Within r2SCAN, a 2D slab of Bi2Te3 is found to have a calculated band-gap energy of 1.2 eV.

Y2CaSe4 (Fd-3m) was studied in MACE-MPA-0 (machine-learned potential) (remark: without LO-TO splitting), where its ω_max(Γ) equals 206 cm⁻¹.

Within PBE+D3(BJ), PdS2 (Pbca, No. 61) (-1% biaxial strain in the (001) plane) (remark: doubtful) is found to have a N(E) within ~0.4 eV of EF of 0.159 states/eV per atom and an E_strain of 1.988 meV atom⁻¹.

Within HSE06@PBE, MgH4As2O8 (P-1, No. 2) is found to have a calculated band-gap energy of 5.4 eV.

ZrTiO4 (I-4m2, No. 119) (+3% uniaxial strain along [001]) was studied in rigid-ion Morse (force field), where its atomic volume equals 13 Å³/atom.

Cr3Si-type V3Pt was studied in PBEsol (remark: doubtful: it includes the strain energy of another functional's geometry), where its formation energy from the elements equals -0.4 eV per atom.

Within PBEsol, WMoN2 (Imm2, No. 44) (-0.5% uniaxial strain along [010]) is found to have a unit-cell parameter a of 2.836 Å, a length of lattice vector b of 11.32 Å, a c of 4.914 Å, a mass density of 12.96 g/cm³, a mean nearest-neighbour (NN) spacing of 2.160 Å and a shortest bond length from N to its first coordination sphere of 2.156 Å.

Within MACE-MPA-0 (machine-learned potential), GaAlP2 (R3m, No. 160) (+1.5% biaxial strain in the (0001) plane) is found to have an E_strain of 5.354 meV atom⁻¹ and a mean in-plane stress (negative in compression) of 2.697 GPa.

Al3BN4 (Pm) (at 8 GPa) was studied in HSE06@PBE, where its calculated smallest valence-to-conduction band gap at the same k-point equals 5.825 eV.

Within PBE, BaAlSiH (P3m1, No. 156) (-1% biaxial strain in the (0001) plane) is found to have an atomic volume of 21 Å³/atom.

Within PBE+D3(BJ), In2Ga2Se3Te (Cm, No. 8) (remark: without LO-TO splitting) is found to have an ω_max(Γ) of 276 cm⁻¹.

Within SCAN, Pd3AgAuIn (P3m1, No. 156) is found to have a calculated band-gap energy of 0.0 eV.

Within PBEsol, In5Ga3Te8 (C2, No. 5) is found to have a formation energy from the elements of -0.2 eV per atom.

Within PBEsol, a 2D slab of Pt3TeS2Se3 is found to have a calculated band-gap energy of 1.4 eV.

Within optB88-vdW, HfTiS4 (P-3m1, No. 164) (-1.2% uniaxial strain along [0001]) (remark: doubtful: the gap is so narrow that the bands may be inverted) is found to have an orientationally averaged effective hole mass (harmonic average) of 0.588 m0.

Within RPBE, W2CoSi (F-43m, No. 216) is found to have a magnetization M of 0.2 μB per atom.

TiW3C2N2 (P3m1, No. 156) (+0.8% uniaxial strain along [1-100]) was studied in PBEsol, where its average lateral strain equals -0.184 %.

Ga3PAs2 (Cm) (Imm2 order) was studied in PBEsol, where its unit-cell parameter a equals 6.839 Å, its length of lattice vector b equals 11.84 Å, its c equals 3.947 Å, its mass density equals 4.960 g/cm³ and its mean nearest-neighbour (NN) spacing equals 2.388 Å.

In experiments on PtAs2 (Pa-3), the formation enthalpy is -175.7 kJ/mol (powder, 298 K, torsion effusion decomposition pressures). PtAs2 (C2/c, No. 15) was studied in LDA, where its formation energy from the elements equals -0.3 eV per atom.

Within PET-OMat-S (machine-learned potential), HfFeCo3Ni3 (P4mm) is found to have a formation energy from the elements of -0.2 eV per atom.

HfTi3O8 (C2/m, No. 12) (+3.6% shear strain between [001] and [010]) was studied in CHGNet 0.3.0+D3(BJ) (machine-learned potential), where its E_strain equals 3.954 meV atom⁻¹ and its shear stress τ equals 3.209 GPa.

Within PET-MAD-S 1.6 (machine-learned potential), NiTi (P2_1/m, No. 11) (-4.5% biaxial strain in the (010) plane) is found to have an E_strain of 29.33 meV atom⁻¹ and a mean in-plane stress (negative in compression) of -7.933 GPa.

K3TaNb2O9 (Cm) was studied in r2SCAN, where its atomic volume equals 13 Å³/atom.

Within LDA, GaIn3O6 (R3, No. 146) is found to have a mass density of 7.292 g/cm³, a mean nearest-neighbour (NN) spacing of 2.030 Å, a unit-cell parameter a of 5.346 Å, a c of 14.08 Å and a ⟨dNN⟩ (Ga site, 6-fold coordination) of 2.006 Å.